DFT results

| crystal | space group | system | method | remark | result | expt. |
|---|---|---|---|---|---|---|
| ZrTi3Si4 | Pm | -2.4% uniaxial strain along [100] | PET-OMAD-S (machine-learned potential) | - | elastic strain energy 7.638 meV/atom; applied uniaxial stress (σ > 0 for tension) -6.756 GPa | - |
| rhombohedral GaVGe2 | R3m | - | DFT (PBEsol) | - | V/N 16.2 Å^3/atom | - |
| ScInO3 | R3c | +1.5% biaxial strain in the (10-10) plane, other dimensions held | DFT (PBE) | - | average electron effective mass 0.39 m_e | - |
| trigonal Sn2SeCTe5 | P3m1 | at the lattice parameters of Ge2SeCTe5 | rev-vdW-DF2 | doubtful | DOS near EF (about ±0.2 eV) 0.243 states/eV per atom | - |
| orthorhombic ordered Mg0.25Zn0.75O | Amm2 | ε_biax = -3.6% in the (010) plane | GW (G0W0@PBE) | - | calculated bandgap energy 2.74 eV | Mg0.25Zn0.75O (alloy, P63mc): band gap = 3.83 eV (film, optical absorption) |
| InGaCuO4 | R3m | - | DFT (PBE) | - | cell length a 3.428 angstrom; c lattice constant 24.90 angstrom; theoretical density 6.136 g/cm^3; average nearest-neighbour interatomic distance 1.998 angstrom; minimum distance from Cu to its nearest neighbors 1.992 angstrom; longest Cu–X distance (X = first-shell neighbor) 2.166 angstrom | - |
| orthorhombic Nd2Zn3Tl3 | Pmmm | ε_biax = +1.6% in the (010) plane | DFT (PBE) | - | cell length a 4.590 angstrom; length of lattice vector b 4.616 angstrom; c lattice constant 9.539 angstrom; theoretical density 9.020 g/cm^3; average nearest-neighbour interatomic distance 3.216 angstrom; minimum distance from Zn to its nearest neighbors 3.173 angstrom | - |
| TiO2(B) | C2/m | -2% biaxial strain in the (001) plane | DFT (PBEsol) | - | V/N 11.6 Å^3/atom | unstrained TiO2 (P42/mnm): volume = 10.39 Å³/atom (300 K, diffraction) |
| cubic Ni2ReSn | Fm-3m | - | DFT (PBE) | - | V/N 14.2 Å^3/atom | - |
| SnPbBr4 | P2/m | +1.8% shear strain between [010] and [001] | rVV10 | - | mh* (harmonic average over directions) 0.869 m_e | - |
| TlSe-type thallium indium ditelluride | - | ε_biax = +2% in the (110) plane | CHGNet 0.3.0 (machine-learned potential) | - | elastic strain energy 1.017 meV/atom; mean biaxial stress (tension positive) 0.238 GPa | - |
| monoclinic Pt7NiGe2Si6 | Pm | - | DFT-LDA | - | cell length a 8.101 angstrom; length of lattice vector b 3.585 angstrom; c lattice constant 8.115 angstrom; theoretical density 12.27 g/cm^3; average nearest-neighbour interatomic distance 2.387 angstrom; conventional unit cell angle β 93.73 ° | - |